Computed values

When CuNiO2 (C2/m) is calculated with r2SCAN+U, with HSE06's ε∞, the low-frequency dielectric constant is 11. When CsCuO (Cmcm) is calculated with r2SCAN, the low-frequency dielectric constant is 10. We ran HSE06 on LiLa2NbO6 (P21/c) and found that its low-frequency dielectric constant is 35. We ran r2SCAN on CsGaS$_{3}$ (P2$_{1}$/c) and found that its low-frequency dielectric constant is 8. We ran HSE06 on BaDy2S4 (Pnma) and found that its low-frequency dielectric constant is 14. When Rb2CdSnS4 (I-42m) is calculated with HSEsol, the low-frequency dielectric constant is 8. When Mg$_{2}$VO$_{3}$ (Immm) is calculated with r2SCAN+U, with HSE06's ε∞, the low-frequency dielectric constant is 9. When Ba$_{2}$HgO$_{2}$Cl$_{2}$ (C2/m) is calculated with HSEsol, the low-frequency dielectric constant is 10. When TiTaSbO$_{6}$ (P$\bar{1}$) is calculated with r2SCANh, the low-frequency dielectric constant is 40. We ran r2SCANh on Na2ZnGeO4 (Pc) and found that its low-frequency dielectric constant is 6. When Na$_{7}$SbO$_{6}$ (R3) is calculated with r2SCANh, the low-frequency dielectric constant is 8. When Sc$_{2}$In$_{4}$O$_{9}$ (P$\bar{3}$c1) is calculated with r2SCAN, the low-frequency dielectric constant is 14. We ran r2SCAN on CdBeS$_{2}$ (Pna2$_{1}$) and found that its low-frequency dielectric constant is 9. We ran r2SCANh on AgAlTeS (Cc) and found that its low-frequency dielectric constant is 8. When R-Nb$_{2}$O$_{5}$ is calculated with r2SCAN0, the low-frequency dielectric constant is 19. When Nb2O5 (amorphous) is measured, the static permittivity is 41.4 (ac value). When ordered Ga$_{0.5}$Al$_{0.5}$Sb (R3m) is calculated with r2SCAN, the low-frequency dielectric constant is 14. We ran r2SCAN+U, with HSE06's ε∞ on MgNiP$_{2}$O$_{7}$ (C2) and found that its low-frequency dielectric constant is 8. We ran r2SCAN on clinoenstatite (MgSiO$_{3}$) (P2$_{1}$/c) and found that its low-frequency dielectric constant is 7. Experiment gives it a static permittivity of 6 (clinoenstatite). When BiScO$_{4}$ (P2/c) is calculated with HSE06, the low-frequency dielectric constant is 16. When LiNb$_{2}$O$_{5}$ (P1) is calculated with r2SCANh, the low-frequency dielectric constant is 27. When diopside (CaMgSi$_{2}$O$_{6}$) is calculated with r2SCAN, the low-frequency dielectric constant is 8. Experimentally, it has a static permittivity of 8.6 (diopside, at 1 MHz). When Sr$_{5}$Nb$_{4}$O$_{15}$ (P$\bar{3}$c1) is calculated with r2SCANh, the low-frequency dielectric constant is 62. In the lab, it shows a static permittivity of 40 (polycrystal, 93% dense, microwave resonator). We ran HSEsol on Zn$_{2}$SiTe$_{4}$ (I$\bar{4}$) and found that its low-frequency dielectric constant is 11. When Na$_{2}$AgP (Cmcm) is calculated with r2SCAN+rVV10, the low-frequency dielectric constant is 16. We ran r2SCANh on AgBiW2O8 (C2/m) and found that its low-frequency dielectric constant is 37. When Ba2PbTeO6 (C2/m) is calculated with HSE06, the low-frequency dielectric constant is 27. We ran r2SCAN+U, with HSE06's ε∞ on Gd2MoO6 (I41/acd) and found that its low-frequency dielectric constant is 16. When Mg$_{2}$HgSe$_{3}$ (Cc) is calculated with r2SCANh, the low-frequency dielectric constant is 10. We ran r2SCAN, with HSE06's ε∞ on SrGd$_{2}$O$_{4}$ (Pnma) and found that its low-frequency dielectric constant is 22. When SrHfGeO$_{5}$ (C2/c) is calculated with PBE0, the low-frequency dielectric constant is 15. When MgTi2O2(PO4)2 (P21/c) is calculated with r2SCAN0, the low-frequency dielectric constant is 10. We ran r2SCANh on PbTeO3 (P41) and found that its low-frequency dielectric constant is 23.